DFT results

Q: What does MACE-MPA-0 (machine-learned potential) give for Sc₂O₃ (space group R3m)?
A: The cell volume per atom is 12.6 Å³ per atom.
When Sc2O3 (Ia-3) is measured, the volume is 11.92 Å³/atom (diffraction).

Q: What does DFT-PBE give for RhNiAl₂ (space group P4/mmm)?
A: The frequency of the lowest Γ-point optical mode (negative values denote imaginary frequencies) is 145.0 cm^-1.

Q: What does GW (G0W0 from PBEsol) give for NaYF4 (space group R-3m)?
A: The calculated Eg^dir is 10.58 eV.

Task: estimate the DFT-PBE result for L10 PtZn (+1% biaxial strain in the (001) plane) (remark: without LO-TO splitting).
Answer: maximum zone-center phonon frequency (no LO-TO splitting) 189 cm^-1

Q: What does DFT (LDA) give for SbNbP₂I₂ (space group P6̄m2)?
A: The cell volume per atom is 23.3 Å³ per atom.

Q: What does DFT-HSE06 give for MgZnO2 (space group Pmc21)?
A: The calculated E_gap is 3.84 eV.
In the lab, Mg0.5Zn0.5O (alloy) shows a band gap of 4.5 eV (film, metastable solid solution).

Task: estimate the PBE+D3(BJ) result for Sb₂Te₃ (space group R3̄m) (at 8 GPa).
Answer: cell length a 4.045 Å, lattice parameter c 29.07 Å, crystal density 7.574 g/cc, average distance from each atom to its closest neighbor 2.951 Å, smallest first-neighbour distance of antimony 2.930 Å and longest center-to-vertex distance in the Sb coordination polyhedron 3.037 Å
As measured, Sb2Te3 (R-3m) at ambient pressure has a density of 6.44 g/cm³ (298 K). As measured, Sb2Te3 (tetradymite type, R-3m) at ambient pressure has a = 4.25, c = 30.4 Å (hexagonal axes).

Q: What does DFT-PBE give for TaW₂N₃ (space group R32) (+1% biaxial strain in the (0001) plane)?
A: The cell volume per atom is 10.7 Å³ per atom.